DFT results

Task: estimate the HSE result for trigonal ordered Sc0.5Ga0.5N (space group P3m1) (cell parameters taken from InGaN2).
Answer: computed band gap 3.21 eV

Q: What does GGA-PBE give for orthorhombic ordered W0.5Mo1.5N (space group Imm2) (+3% biaxial strain parallel to (001))?
A: The density of states within about 0.2 eV of the Fermi level is 0.674 states/eV per atom, the energy relative to the unstrained cell is 22.86 meV/atom and the mean in-plane stress, positive in tension is 9.361 GPa.

Q: What does PBEsol+D3(BJ) give for trigonal In2CS (space group P3m1) (+2% biaxial strain parallel to (0001))?
A: The energy relative to the unstrained cell is 9.039 meV/atom and the mean in-plane stress, positive in tension is 3.485 GPa.

Task: estimate the GGA-PBE result for LiCdPO4 (space group I-4) (-0.8% biaxial strain in the (110) plane).
Answer: energy relative to the unstrained cell 0.585 meV/atom and mean in-plane stress, positive in tension -0.656 GPa

Q: What does GGA-PBE give for orthorhombic Co5Y2Si4 (space group Cmce)?
A: The formation energy is -0.71 eV per atom.

Task: estimate the PET-OMat-S (machine-learned potential) result for orthorhombic AlScYN3 (space group Imm2) (uniaxial strain ε = +1.2% along [001]).
Answer: energy relative to the unstrained cell 1.805 meV/atom and uniaxial stress, positive in tension 4.056 GPa

Q: What does GGA-PBE give for cubic HgLa3N (space group Pm-3m) (at 1 GPa) (remark: without LO-TO splitting)?
A: The highest zone-center phonon is 306 cm⁻¹.

Q: What does GGA-PBE give for tetragonal ZrO2 (space group P42/nmc) ((001) biaxial strain, ε_∥ = +3.6%, ε_⊥ = 0)?
A: The energy relative to the unstrained cell is 46.09 meV/atom and the mean in-plane stress, positive in tension is 16.93 GPa.

Q: What does SCAN give for AlAs (uniaxial strain ε = -2.4% along [001])?
A: The hole mass (harmonic mean over directions) is 0.278 m_e, the energy relative to the unstrained cell is 3.236 meV/atom and the uniaxial stress, positive in tension is -1.823 GPa.

Task: estimate the rev-vdW-DF2 result for cubic SnIn2Li (space group Fm-3m) (remark: without LO-TO splitting).
Answer: highest zone-center phonon 165 cm⁻¹

Q: What does HSEsol give for monoclinic VTa3S10 (space group Pm)?
A: The computed band gap is 1.34 eV.

Task: estimate the GGA-PBE result for rhombohedral MgSiP2 (space group R-3m).
Answer: volume 16.8 Å³ per atom
As measured, MgSiP2 (I-42d) has a volume of 20.65 Å³/atom (diffraction).

Q: What does GGA-PBE give for LiF (space group Fm-3m)?
A: The volume is 8.4 Å³ per atom.
As measured, it has a volume of 8.17 Å³/atom (diffraction).

Task: estimate the SevenNet-0 (machine-learned potential) result for tetragonal HfSnO3 (space group I4/m).
Answer: volume 17.1 Å³ per atom

Q: What does rev-vdW-DF2 give for monoclinic MnPS3 (space group C2/m) (uniaxial strain ε = -0.75% along [010])?
A: The largest spin moment on one atom is 4.151 μB, the energy relative to the unstrained cell is 0.358 meV/atom and the uniaxial stress, positive in tension is -0.678 GPa.
In experiments on unstrained MnPS3 (monoclinic layered, antiferromagnetic, C2/m), the ordered moment is 4.43 μB (for Mn, neutron powder diffraction).

Task: estimate the PET-OMat-S (machine-learned potential) result for tetragonal CrW3O12 (space group P4).
Answer: volume 13.8 Å³ per atom

Q: What does DFT-LDA give for cubic spinel In2ZnO4 (uniaxial strain ε = +2% along [110])?
A: The computed band gap is 1.12 eV.

Task: estimate the GGA-PBEsol result for HfSiO4 (space group I41/amd) (remark: doubtful).
Answer: electron effective mass 4.37 electron masses

Q: What does GGA-PBEsol give for tetragonal Na2HI (space group P4/mmm) (at 1 GPa)?
A: The hole mass (harmonic mean over directions) is 0.771 m_e.

Task: estimate the PET-MAD-S 1.6 (machine-learned potential) result for hexagonal Pb4Hg3InNa8 (space group P-6m2) (-1.5% biaxial strain parallel to (0001)).
Answer: energy relative to the unstrained cell 2.889 meV/atom and mean in-plane stress, positive in tension -1.071 GPa

Task: estimate the AM05 result for tetragonal Zn2Mn6BN (space group P4/mmm).
Answer: computed band gap 0.00 eV

Q: What does PET-OMat-S (machine-learned potential) give for CeAlSn (space group I41md) (-1.6% biaxial strain in the (001) plane)?
A: The energy relative to the unstrained cell is 2.678 meV/atom and the mean in-plane stress, positive in tension is -1.101 GPa.

Task: estimate the GGA-PBE result for rhombohedral RuMnO3 (space group R3c).
Answer: density of states within about 0.2 eV of the Fermi level 0.399 states/eV per atom, spin polarisation near the Fermi level 96.13 % and largest spin moment on one atom 3.006 μB

Task: estimate the GFN1-xTB (tight binding) result for trigonal AlB3N2P2 (space group P3m1) (remark: without LO-TO splitting).
Answer: highest zone-center phonon 964 cm⁻¹

Q: What does DFT-LDA give for tetragonal ordered Ba0.5Sr0.5ZrO3 (space group P4/mmm) (at 6 GPa) (remark: doubtful)?
A: The hole mass (harmonic mean over directions) is 1.151 m_e.

Task: estimate the GGA-PBE result for α-FeSi2.
Answer: density of states within about 0.2 eV of the Fermi level 0.376 states/eV per atom and mean Fermi velocity 2.301 10⁵ m/s

Task: estimate the GGA-PBEsol result for orthorhombic ordered Hf0.5Zr0.5Sn0.5Si0.5O4 (space group Pmmm).
Answer: hole mass (harmonic mean over directions) 2.274 m_e

Task: estimate the GGA-PBEsol result for monoclinic NiPtGe2 (space group P21/m) (-0.75% biaxial strain parallel to (001)).
Answer: density of states within about 0.2 eV of the Fermi level 0.361 states/eV per atom, energy relative to the unstrained cell 1.327 meV/atom and mean in-plane stress, positive in tension -1.767 GPa

Task: estimate the DFT-LDA result for rhombohedral InBN2 (space group R3m).
Answer: volume 10.2 Å³ per atom

Task: estimate the GGA-PBEsol result for orthorhombic SnIn3Au2Pd2 (space group Amm2) (uniaxial strain ε = +1.2% along [001]).
Answer: volume 19.5 Å³ per atom

Task: estimate the GGA-PBE result for a nanosheet of SnO.
Answer: lattice constant a 4.521 Å, lattice constant b 5.703 Å, mean distance to the nearest neighbour 2.141 Å and height between the outermost atoms 2.642 Å

Task: estimate the SevenNet-l3i5 (machine-learned potential) result for orthorhombic NiPdPtFe (space group Pmmm) (remark: without LO-TO splitting).
Answer: highest zone-center phonon 206 cm⁻¹